How well do first-principles methods describe SrCa(CO3)2 (Pmc21)?

Volume: measured: 12.24 Å³/atom (diffraction) | calculated: CHGNet 0.3.0 (machine-learned potential) 12.85 Å³/atom; r2SCAN+rVV10 11.84 Å³/atom; DFT-PBE 12.81 Å³/atom; DFT-r2SCAN 12.31 Å³/atom; SevenNet-l3i5 (machine-learned potential) 12.82 Å³/atom